First-principles data

We ran DFT (r2SCAN) on a neutral Ge-on-Si antisite (site 3 of 4) in Si4CGe3 (R3m) (32-atom cell) and found that its density of states within about 0.4 eV of the Fermi level is 0.074 states/eV per atom. When neutral Li on the Pb site (Li_{Pb}) (next to 13 Li and 1 Pb) in Pb2Li7 (Cmmm, orthorhombic) (36-atom supercell) is calculated with WC, the density of states within about 0.4 eV of the Fermi level is 0.229 states/eV per atom. We ran PBE0 on neutral Mg on the Zn site (Mg_{Zn}) in ZnMgO2 (R-3m, rhombohedral) (biaxial ε∥ = +2.4% in (0001) ({111} in cubic indices), 28 atoms/cell) and found that its computed widest gap near the Fermi level is 5.078 eV and its computed gap between filled and empty levels is 5.078 eV. When Mg0.5Zn0.5O (alloy) is measured, the band gap is 4.5 eV (film, metastable solid solution). When NaNO2 (Imm2) is calculated with DFT (PBEsol), the computed smallest direct gap is 2.621 eV. Experimentally, it has an optical gap of 3.14 eV (293 K). When Al9MoNbTaTi4 (Pmmm, orthorhombic) is calculated with DFT-LDA, the computed band gap is 0.00 eV. We ran RPBE on rutile rhodium dioxide and found that its volume is 10.9 Å³ per atom. When neutral Te on the Se site (Te_{Se}) (site 6 of 7) in Mo2W2Se7Te (Pm, monoclinic) (relative to the pure elements, supercell of 24 atoms) is calculated with PET-OMat-S (machine-learned potential) (remark: doubtful: it includes the strain energy of another functional's geometry), the formation energy is 0.98 eV. We ran EAM (force field) on B20 PtAl (P213) and found that its volume is 15.3 Å³ per atom. We ran MACE-MPA-0 (machine-learned potential) on LuTaO4 (P2/c) and found that its volume is 12.6 Å³ per atom. In experiments on LuTaO4 (P2/c), the volume is 11.92 Å³/atom (diffraction). When a free-standing 2D crystal of tantalum disulfide (TaS2) (R-3m, rhombohedral) (layer count 1) is calculated with PBE+D3(BJ), the work function is 5.00 eV. In the lab, TaS2 (P63/mmc) shows a work function of 5.6 eV. We ran GFN1-xTB (tight binding) on GeC3 (P-4m2, tetragonal) and found that its bulk modulus is 291 GPa. When CsCl-type cobalt monosilicide(1 1 0) (Pm-3m, cubic) (t_film = 7.9 Å) is calculated with DFT (PBE), the work function is 4.84 eV. In the lab, CoSi (P213) shows a work function of 4.87 eV (polycrystal).